{"compound": "HfNb4C2N3", "space_group": "R3m", "method": "DFT (r2SCAN)", "cell volume per atom [Å³/atom]": 11.2}
{"compound": "Cd3BeS2Se2", "space_group": "P3m1", "method": "SCAN", "remark": "doubtful: it includes the strain energy of another functional's geometry", "ΔEf [eV/atom]": -0.74}
{"compound": "Ga2TeS", "space_group": "R-3m", "method": "DFT (LDA)", "remark": "without LO-TO splitting", "top zone-centre optical mode [1/cm]": 170}
{"compound": "Fe3PdN", "space_group": "Pm-3m", "system": "+1.5% biaxial strain in the (001) plane", "method": "DFT-PBEsol", "average DOS within approximately ±0.2 eV of the Fermi level [states/eV per atom]": 0.883, "spin polarization ratio near the Fermi energy [%]": -60.48, "maximum atom-resolved spin moment [μ_B]": 2.585, "mean biaxial stress (tension positive) [GPa]": 5.558}
{"compound": "Zr2Br5Cl3", "space_group": "P1", "system": "+1.2% (010) biaxial strain", "method": "PBE+D3(BJ)", "cell volume per atom [Å³/atom]": 31.4}
{"compound": "defect chalcopyrite ZnIn2Se4", "experiment": "volume = 26.60 Å³/atom (diffraction)", "method": "DFT-PBE", "cell volume per atom [Å³/atom]": 28.4}
{"compound": "B2NP", "space_group": "P-3m1", "method": "DFT (LDA)", "cell volume per atom [Å³/atom]": 7.5}
{"compound": "MgZnO2", "space_group": "P3m1", "system": "-1% biaxial strain in the (0001) plane", "method": "PBEsol+D3", "strain energy per atom [meV per atom]": 0.853, "mean biaxial stress (tension positive) [GPa]": -1.277}
{"compound": "Si2GeSn", "space_group": "R3m", "system": "+0.8% strain applied along the [1-100] axis", "method": "rSCAN", "strain energy per atom [meV per atom]": 0.605, "stress along the uniaxial loading direction (positive for tension) [GPa]": 0.971}
{"compound": "ReO3-type WO3", "system": "-3% (110) biaxial strain", "method": "DFT-PBEsol", "remark": "without LO-TO splitting", "top zone-centre optical mode [1/cm]": 734}
{"compound": "PbCaZr2O6", "space_group": "Cmmm", "method": "WC", "calculated VBM–CBM gap [eV]": 2.88}
{"compound": "In3AlN4", "space_group": "R3m", "method": "GFN1-xTB (tight binding)", "isotropic shear modulus μ (Hill approximation) [GPa]": 32.32, "Young's modulus (Voigt–Reuss–Hill average) [GPa]": 85.45, "stiffness matrix element C11 [GPa]": 125.8, "stiffness matrix element C12 [GPa]": 58.29, "stiffness matrix element C13 [GPa]": 54.06, "stiffness matrix element C33 [GPa]": 135.1}
{"compound": "Fe6AgP4", "space_group": "P-6m2", "method": "DFT-PBE", "maximum atom-resolved spin moment [μ_B]": 1.030}
{"compound": "2H-GaP", "experiment": "GaP (F-43m): volume = 20.24 Å³/atom (diffraction)", "method": "GFN1-xTB (tight binding)", "cell volume per atom [Å³/atom]": 22.5}
{"compound": "InAlB2N4", "space_group": "Pm", "system": "+1% (010) biaxial strain", "method": "DFT-PBE", "calculated minimum direct band gap [eV]": 0.602}
{"compound": "Hf2ZrSnO8", "space_group": "Amm2", "method": "DFT (LDA)", "calculated VBM–CBM gap [eV]": 2.83}